| formula | symmetry | system | method | remark | result | lab value |
|---|---|---|---|---|---|---|
| CuPS4 | P-1 | - | AK13 | doubtful | electron effective mass 1.78 m_e | - |
| Nb2GaC | R3m | - | SCAN | - | density of electronic states g(E) within roughly 0.2 eV on either side of the Fermi level 0.378 states/eV per atom; average band velocity magnitude at EF 5.033 10⁵ m/s | - |
| Ca4Zn4S5Se3 | P3m1 | - | HSE06 | - | calculated direct gap Eg,dir 2.336 eV | - |
| PtCoNi2Si2 | P4mm | - | SCAN | - | density of electronic states g(E) within roughly 0.2 eV on either side of the Fermi level 0.551 states/eV per atom | - |
| CdZn3Se4 | Pm | - | WC | doubtful: it includes the strain energy of another functional's geometry | formation energy from the elements -0.62 eV per atom | - |
| TiAuNiAl | F-43m | - | MACE-MPA-0 (machine-learned potential) | - | elastic constant C11 136.1 GPa; elastic constant C12 149.2 GPa; elastic constant C44 51.73 GPa | - |
| LiI | P-3m1 | +0.5% uniaxial strain along [1-100] | r2SCAN+D3(BJ) | - | elastic strain energy 0.029 meV atom⁻¹; uniaxial stress (tension positive) 0.060 GPa | - |
| Sc3Y2N5 | Immm | - | PET-OMAD-S (machine-learned potential) | - | formation energy from the elements -1.96 eV per atom | - |
| NiSnF6 | R-3 | -3% axial strain in the [0001] direction | r2SCAN+SOC | - | magnetic moment per atom 0.25 μB/atom | - |
| Ruddlesden–Popper Sr3Ti2O7 | - | +1.6% biaxial strain in (001), no Poisson relaxation | r2SCAN+D3(BJ)-ATM | - | elastic strain energy 7.420 meV atom⁻¹; average in-plane stress (tensile positive) 5.548 GPa | - |
| Hf2MoPt | P4/mmm | - | r2SCAN | - | average volume per atom 18.0 A^3/atom | - |
| zircon-type LuVO4 | I41/amd | +1% axial strain in the [110] direction | PET-MAD-S 1.6 (machine-learned potential) | - | average volume per atom 12.8 A^3/atom | unstrained LuVO4 (I41/amd): volume = 12.80 Å³/atom (298 K, diffraction) |
| Ta2Nb2NiPd | P4mm | - | LDA | - | density of electronic states g(E) within roughly 0.4 eV on either side of the Fermi level 0.775 states/eV per atom | - |
| NaAlHfPbO6 | R3 | - | G0W0+BSE | - | lowest direct exciton binding energy 0.568 eV; lowest dipole-allowed exciton energy 3.551 eV; index of refraction n at a wavelength of 589 nm accounting for electron-hole attraction 2.145 | - |
| 2H-WSe2 | P63/mmc | -3% uniaxial strain along [0001] | r2SCAN+D3(BJ) | - | unit-cell edge length a 3.305 Å; length of lattice vector c 12.68 Å; calculated density 9.460 g/cm3; nearest-neighbor distance averaged over all atoms 2.528 Å; minimum distance from W to its nearest neighbors 2.528 Å; maximum first-shell bond length around tungsten 2.528 Å | unstrained WSe2 (P63/mmc): a = 3.289, c = 12.988 Å, density = 9.2 g/cm³ |
| CdZnSe2 | Pmc21 | - | LDA | - | lowest optical phonon frequency at Γ (imaginary shown as negative) 33.95 1/cm | - |
| SrCaOTe | P63mc | - | HISS | without LO-TO splitting | highest Γ-point phonon frequency 577 1/cm | - |
| BaCu2 | Cmmm | - | optB88-vdW | - | density of electronic states g(E) within roughly 0.4 eV on either side of the Fermi level 0.439 states/eV per atom | - |
| Ba3SrSn8 | Pmn21 | - | HSE03 | - | ΔH_mix relative to BaSn2 (Pnma) and SrSn2 (Pnma) -5.489 meV atom⁻¹ | - |
| Al2O3 | R3m | - | SCAN | - | average volume per atom 9.0 A^3/atom | Al2O3 (R-3c): volume = 8.50 Å³/atom (diffraction) |
| Sr4ZnCdBi4 | Cm | +2.4% equibiaxial strain in (001) | HSE06 | - | calculated E_gap 0.31 eV | - |
| LaCuGe2 | R-3m | - | PET-OMat-S (machine-learned potential) | - | GH 26.77 GPa; polycrystalline Young's modulus (Hill) 72.15 GPa; elastic constant C11 126.5 GPa; elastic constant C12 62.35 GPa; elastic constant C13 53.76 GPa; elastic constant C33 118.9 GPa | - |
| Rh5Pt | P4/mmm | - | TPSS | doubtful: it includes the strain energy of another functional's geometry | formation energy from the elements -0.01 eV per atom | - |
| A15 V3Pb | - | - | PET-OMat-S (machine-learned potential) | - | average volume per atom 15.9 A^3/atom | volume = 15.04 Å³/atom (diffraction) |
| CsZnAlF6 | P312 | - | HSE06+BSE | - | lowest direct exciton binding energy 2.369 eV; lowest dipole-allowed exciton energy 6.301 eV; index of refraction n at a wavelength of 589 nm accounting for electron-hole attraction 1.458 | - |
| SrW2O6 | C2/m | -1.5% biaxial strain in (001), no Poisson relaxation | BLYP | - | elastic strain energy 6.330 meV atom⁻¹; average in-plane stress (tensile positive) -4.708 GPa | - |
| Cs2BrIF2 | I4mm | - | PBEsol | - | max. Γ phonon freq. (computed cell) 272.5 1/cm | - |
| Zn4SnSiO8 | I-4 | - | SevenNet-0 (machine-learned potential) | - | compression modulus 111 GPa | - |
| Cs2TlTaSe4 | I-42m | - | B3PW91 | - | average volume per atom 39.3 A^3/atom | - |
| MgZnSSe | P-4m2 | +1% biaxial strain in the (001) plane | r2SCAN+D4 | without LO-TO splitting | highest Γ-point phonon frequency 382 1/cm | - |
| Mg2Cd3S3Te2 | R3m | ε = +1.6% along [11-20], all other strain components zero | HSE06 | - | calculated E_gap 1.01 eV | - |
| SnGe | P-6m2 | +0.75% axial strain in the [0001] direction | r2SCAN | - | unit-cell edge length a 4.311 Å; length of lattice vector c 7.192 Å; calculated density 5.488 g/cm3; nearest-neighbor distance averaged over all atoms 2.572 Å; minimum distance from Ge to its nearest neighbors 2.490 Å; maximum first-shell bond length around germanium 2.653 Å | - |